Computed values

Crystal	Symmetry	System	Theory	Remark	Result	experiment
monoclinic SnSi6C3	Cm	sheared by +3.6% between the [100] and [010] axes	r2SCAN	-	density of states N(E) averaged over approximately EF ± 0.2 eV 0.199 states/eV per atom; E_strain 3.618 meV/atom; shearing stress (τ) 2.303 GPa	-
monoclinic In2GaAl3N6	Cm	-	HSE06@PBE	-	calculated minimum vertical band gap 2.650 eV	-
monoclinic Na2CuGe2O6	P21/c	-	PBE	doubtful	directionally averaged hole effective mass (harmonic mean) 9.107 m0	-
cuprite dicopper oxide	-	under biaxial strain of +2.4% in the (001) plane	PBEsol	-	calculated density 6.272 g cm⁻³; average nearest-neighbor distance ⟨dNN⟩ 1.834 Å; shortest Cu–neighbor distance in the first coordination shell 1.834 Å; longest Cu bond length in the first coordination shell 1.834 Å	unstrained Cu2O (Pn-3m): density = 6 g/cm³ (293 to 298 K)
GeF4	I4/mmm	-	PBE+D3(BJ)	doubtful	volume per atom 13.3 A^3/atom	GeF4 (I-43m): volume = 16.50 Å³/atom (diffraction)
hexagonal close-packed aluminium	-	under biaxial strain of -0.5% in the (0001) plane	PBEsol	-	lattice parameter along the a axis 2.813 Å; unit cell dimension c 4.754 Å; calculated density 2.750 g cm⁻³; average nearest-neighbor distance ⟨dNN⟩ 2.813 Å; shortest Al–neighbor distance in the first coordination shell 2.813 Å; longest Al bond length in the first coordination shell 2.879 Å	unstrained Al (cubic, Fm-3m): density = 2.7 g/cm³ (293 K)
rhombohedral ordered GaAs0.2Sb0.8	R3m	-	PBEsol	-	formation energy per atom -0.14 eV atom⁻¹	-
trigonal TaMoSSe3	P3m1	-	PBE	doubtful: it includes the strain energy of another functional's geometry	formation energy per atom -0.76 eV atom⁻¹	-
monoclinic In3Al3PAs5	Cm	-4.5% axial strain along [001] at fixed cross-section	LDA	-	electron effective mass m* 0.07 m0	-
hexagonal CaHgSb	P-62m	-	PBEsol	-	density of states N(E) averaged over approximately EF ± 0.2 eV 0.347 states/eV per atom	-
CsCl-type CoFe	-	under biaxial strain of -1% in the (001) plane	PBE	-	calculated density 8.381 g cm⁻³; average nearest-neighbor distance ⟨dNN⟩ 2.454 Å; shortest Fe–neighbor distance in the first coordination shell 2.454 Å; longest Fe bond length in the first coordination shell 2.454 Å; ε⊥ (normal to the (001) plane) 1.139 %	unstrained CoFe (wairauite, Pm-3m): density = 8.2 g/cm³
rhombohedral Li6CSe	R-3m	-	PBEsol	-	formation energy per atom -0.20 eV atom⁻¹	-
GaSbS3	-	freestanding sheet	PBE	-	calculated minimum vertical band gap 1.859 eV	-
orthorhombic Na9Ga4	Cmcm	under biaxial strain of -1.5% in the (001) plane	r2SCAN	-	longest Ga bond length in the first coordination shell 2.476 Å; ε⊥ (normal to the (001) plane) 0.349 %	-
zinc telluride	-	-	LDA	-	volume per atom 26.7 A^3/atom	volume = 28.22 Å³/atom (diffraction)
BiSbSeTe2	-	freestanding sheet, +1% in-plane biaxial strain	PBE	-	E_strain 1.391 meV/atom; mean in-plane 2D stress (positive = tensile) 0.717 N/m	-